DFT results

When trigonal Ge2Sb2Se5 (P-3m1) is calculated with rev-vdW-DF2 (remark: doubtful: the gap is so narrow that the bands may be crossed or inverted), the calculated lowest direct bandgap is 0.094 eV.
We ran HSE03 on the (100) face of orthorhombic ScIn3AlN5 (Imm2) (3.4 Å film) and found that its calculated lowest direct bandgap is 1.802 eV.
We ran hybrid DFT (HSE06) on the (010) surface of SrAuSbSe3 (P21/m) (6.0 Å film) and found that its calculated lowest direct bandgap is 1.492 eV.
When a sheet of gray As (R-3m) (1 layer) is calculated with DFT (LDA), the calculated lowest direct bandgap is 2.065 eV. As measured, bulk As (Cmce) has a band gap of 0.29 eV (quoted from a scanning tunnelling study).
We ran HSE06+D3(BJ) on a sheet of PoBiBr (P3m1) (1 layer) and found that its calculated lowest direct bandgap is 1.992 eV.
We ran HSE12s on Sn2TeS6 (P-31m) and found that its calculated lowest direct bandgap is 2.014 eV.
When monoclinic ZrPt2Se4Te2 (Cm) is calculated with HLE17 (remark: doubtful: the gap is so narrow that the bands may be crossed or inverted), the calculated lowest direct bandgap is 0.288 eV.
We ran hybrid DFT (HSE06) on In2AlP3 (Cm) and found that its calculated lowest direct bandgap is 2.154 eV.
We ran HSE12s+SOC on the (001) face of monoclinic InGaAl2O6 (C2/c) (7.8 Å film) and found that its calculated lowest direct bandgap is 3.280 eV.
When the (10-10) face of trigonal KRhSe2 (P-3m1) (16.5 Å film) is calculated with LAK, the calculated lowest direct bandgap is 0.877 eV.
When monoclinic silver sulphite (Ag2SO3) (P21/c) is calculated with DFT (r2SCAN), the calculated lowest direct bandgap is 2.567 eV. Measurements on Ag2SO3 (P21/c) find an optical gap of 3.31 eV (powder, UV-vis diffuse reflectance).
When monoclinic Cu2InGaSe2Te2 (C2) is calculated with DFT (r2SCAN), the calculated lowest direct bandgap is 0.339 eV.
We ran hybrid DFT (HSE06) on the (001) face of monoclinic Sr2SnS3 (C2/c) (11.9 Å film) and found that its calculated lowest direct bandgap is 2.494 eV.
When the (11-20) face of trigonal In4P2AsSb (P3m1) (10.7 Å film) is calculated with vdW-DF2, the calculated lowest direct bandgap is 0.557 eV.
We ran r2SCAN+rVV10 on monoclinic SrW2O6 (C2/m) and found that its calculated lowest direct bandgap is 1.650 eV.
When monoclinic aluminium sulfide (Al2S3) (C2/m) is calculated with HSE12, the calculated lowest direct bandgap is 3.059 eV. In experiments on Al2S3 (P61), the band gap is 4.1 eV.
When Ba2Se3 (I41md) is calculated with DFT (LDA), the calculated lowest direct bandgap is 0.673 eV.
We ran HISS on orthorhombic Rb2NiS2 (Immm) and found that its calculated lowest direct bandgap is 3.696 eV.
We ran hybrid DFT (HSE06) on the (100) face of orthorhombic CdHg2STe2 (Imm2) (4.5 Å film) and found that its calculated lowest direct bandgap is 1.696 eV.
We ran HISS on the (100) face of tetragonal Ga2Al3Sb5 (I-4m2) (4.3 Å film) and found that its calculated lowest direct bandgap is 2.078 eV.
When the (100) surface of Mg2AgAlS4 (I-42m) (11.3 Å film) is calculated with hybrid DFT (HSE06), the calculated lowest direct bandgap is 2.658 eV.
We ran HSE03 on Ga3Al2As5 (I-4m2) and found that its calculated lowest direct bandgap is 1.670 eV. Measurements on Al0.40Ga0.60As (alloy, F-43m) find a band gap of 1.92 eV (film, 296 K, band-edge photoluminescence peak energy, composition by AES).
When trigonal MgCd3STe3 (P3m1) is calculated with mBEEF, the calculated lowest direct bandgap is 1.372 eV.
When a two-dimensional crystal of monoclinic Mo5S6Se4 (Cm) (2 layers) is calculated with HSE06+D3(BJ), the calculated lowest direct bandgap is 1.993 eV.